DFT results

DD-r²SCANH with spin-orbit coupling predicts that Rb2LiYBr6 elpasolite (space group Fm-3m) has a calculated band gap of 6.9 eV.

DFT-PBE predicts that LaAl (space group Cmcm) has a calculated band gap of 0.0 eV. When it is measured, the band gap is 0 eV (a metal, no gap).

r²SCAN+rVV10 predicts that PbGaI5 (space group No. 85) has an effective mass of electrons of 0.73 m₀.

DFT-r2SCAN gives TiZnAl (space group No. 74) (remark: the magnetic order is undecided) a magnetic moment of 0.0 μ_B/atom.

DFT-r2SCAN predicts that BaTeO3 (barium tellurite) (space group No. 160) has a calculated band gap of 2.4 eV. In experiments on BaTeO3 (P21/m), the optical gap is 3.8 eV (from a Tauc plot for direct transitions, at an unstated temperature, by diffuse reflectance, on a powder).

DFT-r2SCAN gives KBiO2 (space group No. 15) a heat of formation of -1.5 eV atom⁻¹.

DFT-HSE06 gives CuHg2AlTe4 (space group No. 121) a calculated band gap of 1.0 eV.

DFT-r2SCAN gives ThOs2Al (space group No. 166) a calculated band gap of 0.0 eV.

r²SCAN+rVV10 predicts that Na2Mo3As3 (space group No. 187) has a magnetic moment of 0.0 μ_B/atom.

r²SCAN+D4 gives La2O2(SO4) (lanthanum oxysulfate) (space group No. 121) a magnetic moment of 0.0 μ_B/atom.

r²SCAN, averaged at 300 K predicts that Ac3GaO6 (space group No. 36) has an average effective mass of holes of 5.05 m₀.

DFT-HSE06 gives IrSbTe (space group No. 198) a calculated minimum direct band gap of 1.60 eV.